Calculated properties

ordered Cd0.125Mg0.875 (P-6m2, no. 187) was studied in DFT (PBEsol), where its density equals 2.678 g/cc, its mean nearest-neighbor separation equals 3.128 angstrom, its cell parameter a equals 6.295 angstrom, its cell length c equals 5.105 angstrom and its average distance from the Cd site to its 12 nearest neighbors equals 3.137 angstrom.
TiNbVN3 (C2/c, no. 15) was studied in DFT (PBE), where its density equals 6.616 g/cc, its mean nearest-neighbor separation equals 2.096 angstrom, its cell parameter a equals 5.269 angstrom, its unit-cell parameter b equals 9.029 angstrom, its cell length c equals 5.213 angstrom and its conventional unit cell angle β equals 108.8 °.
cubic Laves phase yttrium dialuminide was studied in DFT (PBEsol), where its density equals 3.988 g/cc, its mean nearest-neighbor separation equals 2.919 angstrom, its cell parameter a equals 7.808 angstrom and its average distance from the Y site to its 16 nearest neighbors equals 3.273 angstrom. Experiment gives YAl2 (Fd-3m) a density of 3.933 g/cm³ (X-ray density) and a = 7.86 Å (MgCu2 type (C15)).
Within DFT (PBE), TaRu (P4/mmm) is found to have a density of 14.64 g/cc, a mean nearest-neighbor separation of 2.757 angstrom, a cell parameter a of 3.056 angstrom, a cell length c of 3.425 angstrom and an average distance from the Ta site to its 14 nearest neighbors of 2.938 angstrom. Measurements on TaRu (P4/mmm) find a density of 14.83 g/cm³ (L1_0) and a = 3.053, c = 3.389 Å (diffraction).
Within DFT (PBEsol), chalcopyrite zinc silicon arsenide (I-42d, no. 122) is found to have a density of 4.724 g/cc, a mean nearest-neighbor separation of 2.387 angstrom, a cell parameter a of 5.594 angstrom, a cell length c of 10.93 angstrom and an average distance from the Zn site to its 4 nearest neighbors of 2.438 angstrom. Experiment gives it a density of 4.7 g/cm³ (chalcopyrite) and a = 5.608, c = 10.89 Å (chalcopyrite).
Within DFT (PBE), zinc-blende aluminum arsenide (F-43m, no. 216) (under biaxial strain of -3% in the (001) plane) is found to have a density of 3.717 g/cc, a mean nearest-neighbor separation of 2.456 angstrom, a d_min(Al–first shell) of 2.456 angstrom, a distance from Al to its farthest first-shell neighbor of 2.456 angstrom and a strain along the (001) plane normal of 2.758 %. When unstrained AlAs (F-43m) is measured, the density is 3.79 g/cm³ (298 K).
Within DFT (PBEsol), VCr2O6 (Cmmm, no. 65) is found to have a density of 4.902 g/cc, a mean nearest-neighbor separation of 1.883 angstrom, a cell parameter a of 6.273 angstrom, a unit-cell parameter b of 6.318 angstrom and a cell length c of 8.579 angstrom.
Within PBE+D3(BJ), CaNTe3 (R-3, no. 148) is found to have a density of 5.233 g/cc, a mean nearest-neighbor separation of 2.287 angstrom, a cell parameter a of 6.734 angstrom, a cell length c of 21.18 angstrom and an average distance from the Te site to the atoms in its nearest-neighbour shell of 2.084 angstrom.
Within DFT (PBE), rutile vanadium dioxide (AFM, alternating (101) planes) is found to have a density of 4.644 g/cc and a mean nearest-neighbor separation of 1.915 angstrom. In the lab, VO2 (tetragonal, P42/mnm) shows a density of 4.65 g/cm³ (theoretical density).
Within DFT (LDA), AgLaO2 (R-3m, no. 166) is found to have a density of 7.962 g/cc, a mean nearest-neighbor separation of 2.438 angstrom, a cell parameter a of 3.697 angstrom, a cell length c of 14.73 angstrom and an average distance from the Ag site to its 6 nearest neighbors of 2.517 angstrom.
ZrNbSi2 (Pmc21) was studied in DFT (r2SCAN), where its density equals 6.063 g/cc, its mean nearest-neighbor separation equals 2.543 angstrom, its cell parameter a equals 3.766 angstrom, its unit-cell parameter b equals 10.33 angstrom, its cell length c equals 6.768 angstrom and its average distance from the Nb site to its 7 nearest neighbors equals 2.681 angstrom.
InAlN2 (Pna21) was studied in DFT (r2SCAN), where its density equals 5.538 g/cc, its mean nearest-neighbor separation equals 1.954 angstrom, its cell parameter a equals 5.715 angstrom, its unit-cell parameter b equals 6.647 angstrom, its cell length c equals 5.362 angstrom and its shortest interatomic distance involving In equals 2.152 angstrom.